First-principles data

Compound & Space group & Theory & Remark & B/G & Speed of longitudinal sound waves [km s⁻¹] & Shear wave velocity [km s⁻¹] & Debye-averaged speed of sound [km s⁻¹] & Debye temperature θ$_{D}$ [K] & κ$_{ph}$,min [W/(m·K)] & measured \\
\hline
Sr3Pd2Sn4 & C2/m & r2SCAN & metallic, and in good metals electrons carry most of the heat & 1.76 & 3.74 & 2.13 & 2.36 & 234 & 0.49 & - \\
ZrNiIr intermetallic & Imma, No. 74 & r2SCAN & metallic, and in good metals electrons carry most of the heat & 2.31 & 5.33 & 2.79 & 3.13 & 375 & 0.99 & - \\
LaSc3Ag4 & P4/mmm & r2SCAN & metallic, and in good metals electrons carry most of the heat & 3.18 & 4.02 & 1.89 & 2.13 & 226 & 0.55 & - \\
Ag3Hg2In3Te8 & P-4 & r2SCAN+rVV10 & - & 3.29 & 3.11 & 1.45 & 1.63 & 150 & 0.32 & - \\
barium molybdenum oxide BaMoO$_{4}$ & I4$_{1}$/amd, No. 141 & r2SCAN & - & 4.28 & 4.14 & 1.75 & 1.98 & 220 & 0.59 & BaMoO4 (I41/a): Debye temperature = 295 K (calorimetric, relaxation calorimetry at very low temperatures) \\
copper manganese tungsten selenide Cu$_{6}$MnWSe$_{8}$ & P$\bar{4}$m2, No. 115 & r2SCAN & metallic, and in good metals electrons carry most of the heat & 1.78 & 3.31 & 1.88 & 2.08 & 222 & 0.50 & - \\
La2PdPtSi4 & Amm2 & r2SCAN & metallic, and in good metals electrons carry most of the heat & 1.95 & 5.21 & 2.87 & 3.20 & 353 & 0.84 & - \\
TaPt$_{6}$Zn intermetallic & P4/mmm, No. 123 & r2SCAN & metallic, and in good metals electrons carry most of the heat & 2.61 & 4.45 & 2.24 & 2.51 & 302 & 0.81 & - \\
Ti$_{3}$Cu$_{4}$Ga$_{2}$ intermetallic & C2/m, No. 12 & r2SCAN & metallic, and in good metals electrons carry most of the heat & 1.99 & 5.65 & 3.10 & 3.46 & 428 & 1.1 & - \\
Ba3SrMg2 & P4mm & r2SCAN & metallic, and in good metals electrons carry most of the heat & 1.35 & 2.91 & 1.77 & 1.96 & 159 & 0.27 & - \\
Ge1 Rh1 S3 & P2$_{1}$/m, No. 11 & r2SCAN+rVV10 & metallic, and in good metals electrons carry most of the heat & 1.87 & 4.17 & 2.33 & 2.59 & 292 & 0.71 & - \\
lithium thallium scandium chloride LiTl$_{2}$ScCl$_{6}$ & Fm$\bar{3}$m, No. 225 & r2SCAN+rVV10 & - & 1.90 & 3.48 & 1.93 & 2.15 & 221 & 0.49 & - \\